First-principles data

4H-silicon carbide, pressure: 15 GPa by r2SCAN => cell volume per atom 10 A^3/atom; vs experiment: SiC (R3m) at ambient pressure: volume 10.34 Å³/atom (diffraction)
ScInGeAl (P$\bar{1}$) by r2SCAN => cell volume per atom 19 A^3/atom
CoPd$_{2}$Al$_{3}$ intermetallic (P4/mmm) by BEEF-vdW => cell volume per atom 14 A^3/atom
Ir4P4Te3S (R3), +1.5% biaxial strain in the (0001) plane by HSE06 => cell volume per atom 18 A^3/atom
titanium nickel germanide TiNiGe (Pnma), (001)-plane biaxial strain: -1.5% by PET-OMat-S+D3(BJ) (machine-learned potential) => cell volume per atom 13 A^3/atom
B33 HfPt (Cmcm) by PBEsol => cell volume per atom 18 A^3/atom; vs experiment: HfPt (Pm-3m): volume 16.85 Å³/atom (diffraction)
Ag$_{4}$Zn$_{2}$Si$_{2}$Se$_{5}$S$_{3}$ (P1) by PET-OMAD-S (machine-learned potential) => cell volume per atom 22 A^3/atom
CuAu-ordered Ga$_{0.5}$Al$_{0.5}$N, pressure: 5 GPa by PET-MAD-S 1.6 (machine-learned potential) => cell volume per atom 11 A^3/atom
La3CuSnSe7 (P63) by r2SCAN => cell volume per atom 27 A^3/atom
zircon dysprosium vanadate by PBEsol => cell volume per atom 13 A^3/atom; vs experiment: volume 13.34 Å³/atom (diffraction)
ordered Sn$_{0.5}$Ge$_{0.5}$Te (P4/mmm) by MACE-MPA-0 (machine-learned potential) => cell volume per atom 30 A^3/atom
InGaNAs (Pmn2$_{1}$) by HISS => cell volume per atom 18 A^3/atom
InGaAl2Sb4 (#38) by LDA => cell volume per atom 30 A^3/atom
CaMnBr6 (C2) by r2SCAN+rVV10 => cell volume per atom 30 A^3/atom
Ba3IrO6 (C2/m) by r2SCAN (remark: not the ground state) => cell volume per atom 17 A^3/atom
GaS (R3m), +3% biaxial strain in the (0001) plane by r2SCAN+D3(BJ) => cell volume per atom 22 A^3/atom; vs experiment: unstrained GaS (P63/mmc): volume 21.57 Å³/atom (diffraction)